Calculated properties

[r2SCAN+rVV10 shifted to the HSE06 gap] Cd3In2Se3S3 (R3): long-wavelength limit of the optical refractive index n_∞ = 2.39, electronic part of the relative permittivity (ε_el) = 5.72, n at 589 nm = 2.65, birefringence Δn at long wavelengths = 0.038, birefringence value (Δn) at λ = 589 nm = 0.164, threshold energy for direct absorption of 1 per micrometer = 1.91 eV
[r2SCAN+rVV10] Ag₂SbSe₂S (Cmc2₁, no. 36): electric field gradient (EFG) V_zz at silver nuclei = 7.07 ×10²¹ V/m², Ag quadrupolar asymmetry parameter η_Q = 0.34, electric field gradient (EFG) V_zz at antimony nuclei = -17.3 ×10²¹ V/m², Sb quadrupolar asymmetry parameter η_Q = 0.15, magnitude of e²qQ/h at the Sb site = 228 MHz, highest zero-field quadrupole resonance frequency of the Sb nuclei = 68.0 MHz
[r2SCAN+rVV10] TlSbO2 (C2/c): shortest Sb–O distance = 2.01 Å, shortest Tl–O distance = 2.59 Å
[hybrid DFT (HSE06)] Sc₃GaS₂ (Immm, no. 71): theoretical band-gap energy = 0.00 eV
[DFT (r2SCAN)] MgMo₄Rh₅ (P4/mmm, no. 123): plasma frequency = 6.19 eV, square root of the mean-square Fermi velocity = 6.25 ×10⁵ m/s, electrical resistivity times electron MFP = 8.38 ×10⁻¹⁶ Ω m², smallest principal plasma frequency = 4.64 eV, maximum plasma frequency = 6.83 eV, ρ_0λ along the best axis = 6.95 ×10⁻¹⁶ Ω m²
[DFT (r2SCAN)] Sc₃Zr₂TiN₆ (C2/m, no. 12): plasma frequency = 5.16 eV, square root of the mean-square Fermi velocity = 6.34 ×10⁵ m/s, electrical resistivity times electron MFP = 12.3 ×10⁻¹⁶ Ω m², smallest principal plasma frequency = 4.75 eV, maximum plasma frequency = 5.37 eV, ρ_0λ along the best axis = 11.1 ×10⁻¹⁶ Ω m²
[DFT (r2SCAN)] BaIr₂GaP (I4mm, no. 107): bare intraband plasma frequency ħω_p = 2.96 eV, minimum principal-axis bare plasma energy ħω_p,min = 2.56 eV, lowest plasmon frequency = 12.79 eV, total solar absorptance of an opaque surface = 53 %, luminous transmittance of a 10 nm thick film = 35 %, spectral width of the hyperbolic regime = 0.00 eV
[r2SCAN+rVV10] BaSbAs (Amm2, no. 38): CIELAB lightness L* = 74, CIELAB a* = 0.00, b* value = 9, C* value in CIELAB color space = 9
[DFT (r2SCAN)] Pd₃Ag₂Au (P2₁/m, no. 11): imaginary dielectric function ε_2 (interband only) at 0.5 eV = 44, imaginary dielectric function ε_2 (interband only) at 0.75 eV = 29, imaginary dielectric function ε_2 (interband only) at 1 eV = 26, imaginary dielectric function ε_2 (interband only) at 1.25 eV = 24, imaginary dielectric function ε_2 (interband only) at 1.5 eV = 21, imaginary dielectric function ε_2 (interband only) at 2 eV = 15
[DFT (r2SCAN)] YAu₂Cd (Fm3̄m, no. 225): wavelength at the reflectance minimum = 420 nm, reflectance at the dip = 35 %
[DFT (r2SCAN)] YHfCoAs2 (P63mc): K/G = 1.65, longitudinal elastic wave velocity (v_l) = 5.10 km s⁻¹, shear-wave speed c_s = 2.95 km s⁻¹, average elastic wave velocity v_m = 3.28 km s⁻¹, Debye temperature θ_D = 367 K, minimum phonon thermal conductivity = 0.87 W/m-K
[r2SCAN+U shifted to the HSE06 gap] Fe₂Al₉Si₄O₂₄ (C2/m, no. 12): long-wavelength limit of the optical refractive index n_∞ = 2.08, electronic part of the relative permittivity (ε_el) = 4.31, n at 589 nm = 1.75, birefringence Δn at long wavelengths = 0.862, birefringence value (Δn) at λ = 589 nm = 0.166, threshold energy for direct absorption of 1 per micrometer = 0.67 eV
[DFT (r2SCAN)] Au₆Zn₂Al (C2/m, no. 12): magnitude of e²qQ/h at the Al site = 4.44 MHz, highest zero-field quadrupole resonance frequency of the Al nuclei = 1.28 MHz
[r2SCAN shifted to the HSE06 gap + SOC] Rb₂PbCd₂Se₄ (C2/m, no. 12): long-wavelength limit of the optical refractive index n_∞ = 2.50, electronic part of the relative permittivity (ε_el) = 6.24, n at 589 nm = 2.81, birefringence Δn at long wavelengths = 0.066, birefringence value (Δn) at λ = 589 nm = 0.151, threshold energy for direct absorption of 1 per micrometer = 2.30 eV
[DFT (r2SCAN)] ordered Sr₀.₀₆₂₅Ca₀.₉₃₇₅ (P4/mmm, no. 123) (remark: metallic, and in good metals electrons carry most of the heat): K/G = 1.99, longitudinal elastic wave velocity (v_l) = 4.23 km s⁻¹, shear-wave speed c_s = 2.32 km s⁻¹, average elastic wave velocity v_m = 2.59 km s⁻¹, Debye temperature θ_D = 218 K, minimum phonon thermal conductivity = 0.40 W/m-K
[DFT (r2SCAN)] Ca₂IrAl₃ (P6₃/mmc, no. 194): theoretical band gap including spin-orbit coupling = 0.00 eV
[DFT (r2SCAN)] CaMg2Pd (Cmcm): G-modulus = 19.9 GPa, Young's modulus E = 52.1 GPa, lateral contraction ratio ν = 0.31, ρ_calc = 3.51 g cm⁻³, bulk modulus −V(∂P/∂V) = 45.7 GPa, universal elastic anisotropy index = 0.75
[DFT (r2SCAN)] Ba₂AgAl₃Ge₄ (P4̄m2, no. 115): ε_1 at 633 nm = 6.9, imaginary dielectric function ε_2(633 nm) = 22
[DFT (r2SCAN)] La₂RuAl (Cm, no. 8): bulk resistivity times mean free path along the axis where the product is largest = 41.3 ×10⁻¹⁶ Ω m², degree of spin polarization of the current = -3 %
[r2SCAN+rVV10] In3Se2 (R-3m) (remark: metallic, and in good metals electrons carry most of the heat): electronic thermal conductivity at 300 K from the Wiedemann–Franz law (r2SCAN) = 17 W/m-K, K/G = 1.98, longitudinal elastic wave velocity (v_l) = 3.31 km s⁻¹, shear-wave speed c_s = 1.82 km s⁻¹, average elastic wave velocity v_m = 2.03 km s⁻¹, Debye temperature θ_D = 203 K, minimum phonon thermal conductivity = 0.44 W/m-K
[DFT (r2SCAN)] Y₃MgAg₄ (P4/mmm, no. 123): ε_1 at 633 nm = -3.6, imaginary dielectric function ε_2(633 nm) = 5.3
[DFT (r2SCAN)] TaVW₆ (P4/mmm, no. 123): average partial charge on tantalum by Bader partitioning = 0.79 e, average partial charge on vanadium by Bader partitioning = 0.86 e, average partial charge on tungsten by Bader partitioning = -0.27 e
[r2SCAN+U+rVV10] Mg₂VBr₆ (C2/m, no. 12): mean Bader basin volume V_Bader of Mg = 5.8 Å^3, mean Bader basin volume V_Bader of V = 12.2 Å^3, mean Bader basin volume V_Bader of Br = 35.3 Å^3
[DFT (r2SCAN)] LuAgSn (P6₃mc, no. 186): reflectance (λ = 450 nm) = 48 %, reflectance (λ = 550 nm) = 57 %, reflectance (λ = 633 nm) = 58 %, reflectance (λ = 650 nm) = 57 %
[DFT (r2SCAN)] RhPd3Sn2 (Pmc21): shortest Pd–Sn distance = 2.64 Å, shortest Rh–Sn distance = 2.67 Å
[DFT (r2SCAN)] Sc₆NiCu₅ (Cmmm, no. 65): density of states at the Fermi level = 0.62 per eV per atom
[DFT (r2SCAN)] Hf3Rh4Ge2Si2 (Immm): imaginary dielectric function ε_2 (interband only) at 0.5 eV = 46, imaginary dielectric function ε_2 (interband only) at 0.75 eV = 25, imaginary dielectric function ε_2 (interband only) at 1 eV = 16, imaginary dielectric function ε_2 (interband only) at 1.25 eV = 19, imaginary dielectric function ε_2 (interband only) at 1.5 eV = 23, imaginary dielectric function ε_2 (interband only) at 2 eV = 22
[DFT (r2SCAN)] V₅In (Cmmm, no. 65): logarithmic volume derivative of the magnetic moment = 3.18, bulk modulus −V(∂P/∂V) = 132 GPa
[DFT (r2SCAN)] LiAcIr₂Ga₂ (P3̄m1, no. 164): mean Bader basin volume V_Bader of Li = 3.2 Å^3, mean Bader basin volume V_Bader of Ac = 24.9 Å^3, mean Bader basin volume V_Bader of Ir = 27.9 Å^3, mean Bader basin volume V_Bader of Ga = 15.4 Å^3
[DFT (r2SCAN)] MnC4N6 (Pnnm): largest local spin moment inside an integration sphere = 4.17 μ_B, average spin splitting in the highest 1 eV of occupied states = 0.014 eV, mean spin splitting ⟨ΔE_s⟩ of the empty bands (lowest 1 eV) = 0.021 eV, energy of the lowest competing magnetic order relative to the lowest altermagnetic order = 4.6 meV per magnetic atom; vs measured: ordered moment 4.61 μB (for Mn, neutron powder diffraction)
[DFT (r2SCAN)] Y₃Mg₃CuAgGa (P6̄, no. 174): density of states at the Fermi level = 0.69 per eV per atom
[r2SCAN+U+rVV10] Cs₃Cu₂CdCl₉ (C2/m, no. 12): mean Bader basin volume V_Bader of Cs = 34.2 Å^3, mean Bader basin volume V_Bader of Cu = 11.2 Å^3, mean Bader basin volume V_Bader of Cd = 15.7 Å^3, mean Bader basin volume V_Bader of Cl = 27.8 Å^3